zincblende beryllium selenide (space group F-43m) by r2SCAN0 → cell volume per atom 17.0 Å³/atom
Sr2Bi2O5 (space group Pnma) by DFT (LDA) → cell volume per atom 17.7 Å³/atom
defect chalcopyrite HgIn2Te4 by rVV10 → cell volume per atom 36.8 Å³/atom [observed: volume 33.81 Å³/atom (diffraction)]
thallium bismuth disulfide (space group R-3m) by BLYP → cell volume per atom 29.9 Å³/atom [observed: volume 26.59 Å³/atom (295 K, diffraction)]
lanthanum hexaboride (space group Pm-3m) by r2SCANh → cell volume per atom 10.2 Å³/atom [observed: volume 10.26 Å³/atom (diffraction)]
MgCu2 Laves phase by optB86b-vdW → cell volume per atom 14.3 Å³/atom [observed: volume 14.42 Å³/atom (diffraction)]
rocksalt hafnium(IV) carbide by PET-OMATPES (a learned potential that was trained on r2SCAN), at its own relaxed structure and not DFT's → cell volume per atom 12.4 Å³/atom
Heusler Fe2MnSi by B3LYP → cell volume per atom 13.1 Å³/atom [observed: volume 10.92 Å³/atom (diffraction)]
zinc(II) bromide (space group I4_1/acd) by revTPSS (remark: it relaxed far from the starting structure) → cell volume per atom 37.7 Å³/atom [observed: volume 29.42 Å³/atom (diffraction)]
ZnSc2S4 (space group Fd-3m) by MS2 → cell volume per atom 20.6 Å³/atom
orthorhombic lanthanum rhodium oxide by BLYP → cell volume per atom 13.3 Å³/atom [observed: volume 12.43 Å³/atom (294 K, diffraction)]
L10 PtHg by DFT (r2SCAN) → cell volume per atom 17.6 Å³/atom [observed: volume 16.88 Å³/atom (diffraction)]
Rh2Si (space group Pnma) by DFT (PBE) → cell volume per atom 13.4 Å³/atom
BiO(IO3) (space group Pca21) by r2SCANh → cell volume per atom 15.0 Å³/atom [observed: volume 14.96 Å³/atom (296 K, diffraction)]
PbCu2O2 (space group C2/c) by HSE06+D3 → cell volume per atom 14.4 Å³/atom [observed: volume 15.08 Å³/atom (diffraction)]
EuCd2P2 (space group P-3m1) by r2SCANh → cell volume per atom 23.3 Å³/atom